According to HSE06, corrected for spin-orbit coupling, O11 Pb2 Se2 V2 (P-1, #2) has a calculated smallest direct gap of 3.84 eV. According to r2SCANh, inverse spinel NFO (Imma, #74) has a mean atomic volume of 10 Å³ per atom. At the r2SCAN meta-GGA level, B20 Eu9 Mg1 O41 S2 (P63/m, #176) shows an a of 8.271 Å and a cell parameter along the c axis of 25.019 Å. When Tb3Fe5O12 (Ia-3d) is measured, the volume is 12.02 Å³/atom (diffraction). According to PBE0, Tb3Fe5O12 garnet has a mean atomic volume of 12 Å³ per atom. According to HSE06 hybrid DFT, Ti4O7 (P-1) (on the r2SCAN+U structure) has a calculated smallest direct gap of 1.25 eV. At the PBE+D3 level, Ba3 O13 V4 (C2/c, #15) shows an ion-clamped dielectric constant of 3.51. Experiment gives PbFe12O19 (P63/mmc) a volume of 10.44 Å³/atom (diffraction). At the RPBE level, lead hexaferrite (P63/mmc, #194) shows a mean atomic volume of 11 Å³ per atom. In the lab, EuS (Fm-3m) shows a band gap of 1.65 eV (bulk). At the DFT (PBE) level, rock-salt europium(II) sulfide shows a calculated E_g of 0.0 eV. As measured, EuWO4 (I41/a) has an electronic permittivity of 3.24 (scheelite type). At the HSE06 hybrid DFT level, scheelite-type europium(II) tungstate shows an ion-clamped dielectric constant of 3.70. At the r2SCANh level, gadolinium arsenide (Fm-3m, #225) shows a m_spin(Gd) of 7.06 Bohr magnetons. When SbI3 (R-3) is measured, a = 7.47 Å (hR8). According to AM05, rhombohedral antimony triiodide (remark: it relaxed far from the starting structure) has an a of 7.601 Å and a cell parameter along the c axis of 36.541 Å. Experimentally, AlH3 (Pnnm) has a volume of 9.52 Å³/atom (293 K, diffraction). At the HSE06 hybrid DFT level, alpha-alane (AlH3) shows a mean atomic volume of 8 Å³ per atom. In experiments on Ca(OH)2 (P-3m1), the shear modulus is 21.2 GPa (single crystal, Brillouin scattering), the Young's modulus is 51.4 GPa (single crystal, Brillouin scattering), the Poisson's ratio is 0.23 (single crystal, Brillouin scattering), the C11 is 99.28 GPa (portlandite), the C12 is 32 GPa (portlandite, single crystal, Brillouin spectroscopy) and the C13 is 8.4 GPa (single crystal, Brillouin scattering). According to BEEF-vdW, slaked lime (P-3m1, #164) has an aggregate shear modulus of 16.9 GPa, an E (polycrystalline average) of 40.9 GPa, an isotropic Poisson's ratio of 0.213, an elastic stiffness coefficient c11 of 91.1 GPa, an elastic stiffness coefficient c12 of 25.9 GPa and an elastic stiffness coefficient c13 of 4.8 GPa. Experiment gives PdTe2 (P-3m1) a = 4.03, c = 5.12 Å. At the DFT (PBEsol) level, palladium ditelluride (P-3m1, #164) shows an a of 4.043 Å and a cell parameter along the c axis of 5.058 Å. According to QSGW, Ag1 Cs2 S4 V1 (Fddd, #70) (cell and ions relaxed in r2SCAN+rVV10) has a calculated smallest direct gap of 3.26 eV. Measurements on Mo3Ga (Pm-3n) find a volume of 15.05 Å³/atom (35 K, diffraction). According to r2SCAN+D4, A15 Mo3Ga has a mean atomic volume of 15 Å³ per atom. At the r2SCAN meta-GGA level, K2EuGeSe5 (P21/c) shows a total magnetic moment per atom of 0.8 μB/atom. Experiment gives ZrSi (Pnma) a formation enthalpy of -37 kcal/mol (FeB type, 298 K). According to DFT (PBE), alpha-zirconium monosilicide (Pnma, #62) has a ΔH_f of -0.9 eV atom⁻¹. At the vdW-DF2 level, BSb (F-43m) shows a mean atomic volume of 20 Å³ per atom. At the DFT-LDA level, Fe1 O4 V2 (Fd-3m, #227) shows a ΔH_f of -2.1 eV atom⁻¹. At the revPBE+D3 level, B20 CoSi (P213) shows a m_spin(Co) of 0.00 Bohr magnetons. At the OFR2 level, Td-tungsten telluride shows a mean atomic volume of 26 Å³ per atom. Experimentally, Ba3GeS5 (Pnma) has a volume of 27.49 Å³/atom (296 K, diffraction). At the r2SCAN+rVV10 level, Ba3GeS5 (Pnma) shows a mean atomic volume of 27 Å³ per atom. At the r2SCAN meta-GGA level, TlTaS3 (Pnma) shows a ΔH_f of -1.0 eV atom⁻¹.